DFT results

B2 rhodium aluminide (space group Pm-3m, #221)
functional: HSE06 hybrid DFT
formation energy: -1.36 eV per atom
measured: formation enthalpy = -212.7 kJ/mol (powder, direct synthesis calorimetry)

AgHf (space group P4/nmm, #129)
functional: DFT (PBE)
formation energy: -0.12 eV per atom

LiZnPO4 (space group Cc)
functional: r2SCAN0
formation energy: -2.41 eV per atom

Na2O12Se4Zn3 (space group C2/c, #15)
functional: r2SCAN0
formation energy: -1.32 eV per atom

chromium(III) oxide chloride (space group Pmmn, #59)
functional: vdW-DF3-opt2
formation energy: -1.75 eV per atom
measured: formation enthalpy = -566.47 kJ/mol, or -1.957 eV/atom (298 K)

UAs2 (space group P4/nmm)
functional: DFT-LDA
formation energy: -0.59 eV per atom
measured: formation enthalpy = -0.8671 eV/atom (298 K)

L12 LuPt3
functional: BEEF-vdW, with its ensemble's spread
formation energy: -1.02 eV per atom

α-anhydrous cadmium sulfate
functional: vdW-DF3-opt2
formation energy: -1.46 eV per atom
measured: formation enthalpy = -933 kJ/mol, or -1.61 eV/atom (orthorhombic, 298 K)

B1 lead monosulfide
functional: PET-OMATPES (a learned potential that was trained on r2SCAN), at its own relaxed structure and not DFT's
formation energy: -0.66 eV per atom
measured: formation enthalpy = -100.4 kJ/mol, or -0.5203 eV/atom (298 K)

RbSe2Tb (space group R-3m, #166)
functional: BLYP
formation energy: -1.81 eV per atom

Heusler AlCo2Ti (space group Fm-3m, #225)
functional: PBE+D3
formation energy: -0.66 eV per atom
measured: formation enthalpy = -220 kJ/mol (powder, 298 K, high-temperature direct synthesis calorimetry)

Ni3S4 (space group Fd-3m)
functional: HSE06 hybrid DFT
formation energy: -0.49 eV per atom
measured: formation enthalpy = -301.2 kJ/mol (298 K)

Li2Pd3B (space group P4332)
functional: r2SCAN+D4
formation energy: -0.45 eV per atom

EuGe3Ir (space group I4mm, #107)
functional: r2SCAN0
formation energy: -0.64 eV per atom

BaMn2Sb2 (space group I4/mmm, #139)
functional: BLYP
formation energy: -0.43 eV per atom

GdAs (space group Fm-3m)
functional: optB86b-vdW
formation energy: -1.59 eV per atom
measured: formation enthalpy = -74.4 kcal/mol (NaCl structure)

tetragonal cerium dicarbide (space group I4/mmm, #139)
functional: MS2
formation energy: -0.18 eV per atom
measured: formation enthalpy = -97.1 kJ/mol (tetragonal, 298 K)

Zr2Ag (space group I4/mmm)
functional: PET-OMat (a learned potential that was trained on PBE), at its own relaxed structure and not DFT's
formation energy: -0.12 eV per atom

green phase BaCuO5Tm2
functional: r2SCANh
formation energy: -3.09 eV per atom

praseodymium monoarsenide (space group Fm-3m, #225)
functional: DFT (PBEsol)
formation energy: -1.50 eV per atom
measured: formation enthalpy = -73.4 kcal/mol (NaCl structure)

2H-WSe2 (space group P63/mmc)
functional: rVV10
formation energy: -0.45 eV per atom
measured: formation enthalpy = -190.2 kJ/mol (298.15 K, third-law evaluation of vapour pressures at 1173-1423 K, uncertainty 10 kJ/mol, Knudsen effusion)

CsErSe3Zn (space group Cmcm, #63)
functional: r2SCAN+D3
formation energy: -1.66 eV per atom

monoclinic Cu6Sn5
functional: OFR2
formation energy: -0.01 eV per atom
measured: formation enthalpy = -77.4 kJ/mol (η', 298 K)

B20 RuGe (space group P213)
functional: HSEsol
formation energy: -0.48 eV per atom